Measurements on C26H26Br2N2S3 (P-1) find a volume of 11.26 Å³/atom (298 K, diffraction). According to rVV10, C26H26Br2N2S3 [P-1, no. 2] has a volume per atom of 10.6 Å3/atom.
At the PET-MAD-S 1.6+D3(BJ) (machine-learned potential) level, In3PAsSb [Pm, no. 6] (-1.2% uniaxial strain along [100]) shows a volume per atom of 28.9 Å3/atom.
At the PBEsol level, SrHg3Ga [I4mm, no. 107] shows a volume per atom of 24.7 Å3/atom.
According to LDA, Tl3NbO4 [I-42m, no. 121] has a volume per atom of 21.3 Å3/atom.
When CaMoO4 (I41/a) is measured, the volume is 12.99 Å³/atom (298 K, diffraction). According to BEEF-vdW, scheelite-type CaMoO4 [I41/a] has a volume per atom of 13.7 Å3/atom.
At the PBEsol level, Ce2PdIn8 [P4/mmm] shows a volume per atom of 23.7 Å3/atom.
At the r2SCAN level, In2O6BrCl [R3m, no. 160] shows a volume per atom of 17.7 Å3/atom.
At the PET-OMAD-S (machine-learned potential) level, Ga3Al5PAs7 [Pm, no. 6] (-1.6% uniaxial strain along [001]) shows a volume per atom of 22.3 Å3/atom.